Crystal & Symmetry & Case & Theory & Result & experiment \\
\hline
Ba2ZnN2 & I4/mmm & - & r2SCANh & V/N 22 Å³/atom & volume = 22.51 Å³/atom (diffraction) \\
Ti$_{2}$V$_{3}$C$_{4}$ & C2/m, No. 12 & isolated O solute atom & DFT-r2SCAN & heat of solution of oxygen on the carbon sublattice -3.99 eV; E$_{sol}$(O_C) at the solubility limit 1.29 eV; ΔV per O-for-C substitution -0.3 Å^3 & - \\
ScTi$_{2}$Sn & Cmcm, No. 63 & - & r2SCAN+rVV10 & largest atomic magnetic moment 1.14 μ_B; magnetization 0.00 T; magnitude of the spin polarisation of the Fermi-level density of states 0.00 %; energy by which FM order is favored over the best competing order -40 meV per magnetic atom & - \\
GaTi4N3 & P63/mmc & - & DFT-r2SCAN & γ (most stable face and termination, N-rich limit) 1.97 J/m^2; work function of the most stable termination of the lowest-energy surface in the N-rich limit 3.36 eV & - \\
Ga4SbAs3 & P-43m & - & HSE06 with spin-orbit coupling & bandgap calculated using HSE06 with SOC 0.67 eV; HSE06 valence-band split-off energy 0.498 eV; VB-edge spin splitting Δ$_{v}$ from HSE06 0.000 meV; HSE06 spin splitting at the conduction band minimum 0.000 meV; linear spin-splitting coefficient at the conduction band minimum (HSE06) 0.00 eV Å; proportion of Rashba-type spin texture at the CB edge calculated with HSE06 0.00 % & GaAs0.75Sb0.25 (alloy, F-43m): band gap = 1.08 eV (film, 300 K, photoemission) \\
ScPdGe & P$\bar{6}$2m, No. 189 & - & DFT-r2SCAN & net magnetic moment μ 0.0 μB/atom & - \\
lithium vanadyl silicate & P4/nmm, No. 129 & neutral vacant oxygen site & r2SCANh & net moment change per monovacancy (ΔM$_{vac}$) 2 μ_B & - \\
BT2 & C2, No. 5 & - & DFT-r2SCAN & high-frequency dielectric constant ε$_{∞}$ (r2SCAN) 4.89 & - \\